First-principles data

- ZnBi2GeO6 (R3): MACE-MPA-0 (machine-learned potential) (remark: without LO-TO splitting) highest zone-center phonon 602 cm⁻¹
- trigonal SnSi4C5 (P3m1): GFN1-xTB (tight binding) (remark: without LO-TO splitting) highest zone-center phonon 864 cm⁻¹
- cuprite dicopper oxide, (110) biaxial strain, ε = +0.8%: rigid-ion Morse (force field) (remark: without LO-TO splitting) highest zone-center phonon 702 cm⁻¹; vs experimental value: unstrained Cu2O (cuprite, Pn-3m): highest zone-centre phonon 605 cm⁻¹ (single crystal, infrared reflectance with Kramers-Kronig transformation)
- monoclinic yttrium scandium aluminum nitride Y3Sc2Al3N8 (Cm): PET-OMAD-S (machine-learned potential) (remark: without LO-TO splitting) highest zone-center phonon 688 cm⁻¹
- trigonal stannic oxide (SnO2) (P3221): PBE (remark: without LO-TO splitting) highest zone-center phonon 701 cm⁻¹; vs experimental value: SnO2 (rutile (cassiterite), P42/mnm): highest zone-centre phonon 773 cm⁻¹ (Raman)
- rhombohedral intermetallic ZnAl (R-3m), (0001) biaxial strain, ε = +2%: PBE (remark: without LO-TO splitting) highest zone-center phonon 272 cm⁻¹
- γ-magnesium dihydride, (001) biaxial strain, ε = +1%: PBE (remark: without LO-TO splitting) highest zone-center phonon 1435 cm⁻¹
- delafossite copper indium oxide, -1% uniaxial strain parallel to [0001]: PBE (remark: without LO-TO splitting) highest zone-center phonon 637 cm⁻¹; vs experimental value: unstrained CuInO2 (3-layer polytype, R-3m): highest zone-centre phonon 678 cm⁻¹ (powder, Raman)
- Cd2NbC2 (Imm2): PET-OMat-S (machine-learned potential) (remark: without LO-TO splitting) highest zone-center phonon 659 cm⁻¹
- trigonal Cd2SeTe (P3m1), (11-20) biaxial strain, ε = -1%: LDA (remark: without LO-TO splitting) highest zone-center phonon 187 cm⁻¹
- trigonal SiGe (P-3m1): GFN1-xTB (tight binding) (remark: without LO-TO splitting) highest zone-center phonon 439 cm⁻¹; vs experimental value: Si0.5Ge0.5 (diamond-type random alloy, Fd-3m): highest zone-centre phonon 490 cm⁻¹ (film, 300 K, Raman scattering)
- orthorhombic SnGeSi2O8 (Pmmm): rigid-ion Morse (force field) (remark: without LO-TO splitting) highest zone-center phonon 999 cm⁻¹